As measured, Cu2GeS3 (Cc) has a formation enthalpy of -213.7 kJ/mol (298 K, EMF). We ran r2SCAN meta-GGA on monoclinic Cu2GeS3 (Cc) and found that its E_f is -0.4 eV per atom.

When Fe2B2O5 (P-1) is calculated with optB88-vdW, the E_f is -1.9 eV per atom.

When Cs2PdSe8 (I41/acd) is calculated with revTPSS, the E_f is -0.5 eV per atom.

As measured, GaTe (C2/m) has a formation enthalpy of -78 kJ/mol (298 K, calorimetry). We ran r²SCAN+rVV10, corrected for spin-orbit coupling on monoclinic GaTe and found that its E_f is -0.4 eV per atom.

We ran HSE06, corrected for spin-orbit coupling on aluminate sodalite Al6Ca4O16W (I-43m, cubic) and found that its E_f is -3.0 eV per atom.

Experimentally, NaSb (P21/c) has a formation enthalpy of -15.8 kcal/mol (monoclinic, 298 K). When NaSb (P2_1/c, monoclinic) is calculated with MS2, the E_f is -0.3 eV per atom.

Measurements on Cl2Pb (Pnma) find a formation enthalpy of -359.4 kJ/mol (C23, 298.15 K). We ran r²SCAN, corrected for spin-orbit coupling on orthorhombic Cl2Pb and found that its E_f is -1.3 eV per atom.

We ran DFT (PBE) on P2Pd3S8 (P-3m1, trigonal) and found that its E_f is -0.3 eV per atom.

We ran r2SCAN meta-GGA on hexagonal GaInO3 and found that its E_f is -2.0 eV per atom.

When Sb2Se3 (Pnma) is measured, the formation enthalpy is -128.7 kJ/mol (298.15 K). We ran BEEF-vdW on orthorhombic Sb2Se3 and found that its E_f is -0.3 eV per atom.

When L21 GeRu2V is calculated with r²SCAN+D4, the E_f is -0.4 eV per atom.

We ran HSE06, corrected for spin-orbit coupling on CsCl-type IrZr and found that its E_f is -0.9 eV per atom.

We ran revPBE+D3 on TlTaS3 (Pnma) and found that its E_f is -0.8 eV per atom.

Measurements on ISbTe (C2/m) find a formation enthalpy of -0.193 eV per atom (at 298 K, by electromotive force measurements). When ISbTe (C2/m, monoclinic) is calculated with DFT (PBE), the E_f is -0.2 eV per atom.

In the lab, Ag2Y (I4/mmm) shows a formation enthalpy of -79.8 kJ/mol (high-temperature direct synthesis calorimetry). We ran DFT (PBEsol) on Ag2Y (I4/mmm, tetragonal) and found that its E_f is -0.3 eV per atom.

As measured, Pd3Y (Pm-3m) has a formation enthalpy of -316 kJ/mol, or -0.8188 eV/atom (direct synthesis calorimetry). When AuCu3-type Pd3Y is calculated with MS2, the E_f is -0.8 eV per atom.

When tetragonal Na3PS4 (P-421c) is calculated with HSEsol, the E_f is -1.0 eV per atom.

We ran r²SCAN0 on BaCuSF (P4/nmm) and found that its E_f is -2.4 eV per atom.

Measurements on NTa (hexagonal) find a formation enthalpy of -251 kJ/mol (298 K). We ran DFT (PBE) on rock salt NTa and found that its E_f is -0.8 eV per atom.

Measurements on Al2Mg3O12Si3 (Ia-3d) find a formation enthalpy of -6282.1 kJ/mol (pyrope, 298 K). We ran optB86b-vdW on pyrope garnet Al2Mg3O12Si3 and found that its E_f is -3.0 eV per atom.

Experiment gives NbI5 (phase not stated) a formation enthalpy of -268.6 kJ/mol (298 K). When NbI5 (P-1) is calculated with r²SCAN+rVV10, the E_f is -0.5 eV per atom.

Experiment gives C4HgK2N4 (Fd-3m) a formation enthalpy of -32.2 kJ/mol. When C4HgK2N4 (Fd-3m, cubic) is calculated with vdW-DF2, the E_f is -0.1 eV per atom.

We ran optB86b-vdW on Rh2Si (Pnma, orthorhombic) and found that its E_f is -0.7 eV per atom.

Measurements on BeO (P63mc) find a formation enthalpy of -143.1 kcal/mol, or -3.103 eV/atom (298 K). When wurtzite BeO is calculated with MS2, the E_f is -2.8 eV per atom.

In experiments on ZnSe (F-43m), the formation enthalpy is -163 kJ/mol. We ran AM05 on zinc-blende ZnSe (F-43m) and found that its E_f is -0.7 eV per atom.

When B2HfO5 (P2_1/c, monoclinic) is calculated with B3LYP, the E_f is -3.0 eV per atom.

When La2O2(SO4) (C2/c) is calculated with r²SCAN+D4, the E_f is -3.0 eV per atom.

In experiments on AsIn (F-43m), the formation enthalpy is -59.99 kJ/mol, or -0.3109 eV/atom (298 K, tin solution calorimetry). When AsIn is calculated with revPBE+D3, the E_f is -0.1 eV per atom.

We ran r2SCAN meta-GGA on Li2Mo2O11Se2 (Pmn2_1, orthorhombic) and found that its E_f is -1.7 eV per atom.

When α-VIr (Cmmm) is calculated with HSE06, corrected for spin-orbit coupling, the E_f is -0.7 eV per atom.

When Cs2Sb (Pnma, orthorhombic) is calculated with optB88-vdW, the E_f is -0.5 eV per atom.

Measurements on Cu2Sb (P4/nmm) find a formation enthalpy of -2.74 kcal/mol (298 K). We ran DFT (PBE) on Cu2Sb (P4/nmm, tetragonal) and found that its E_f is 0.0 eV per atom.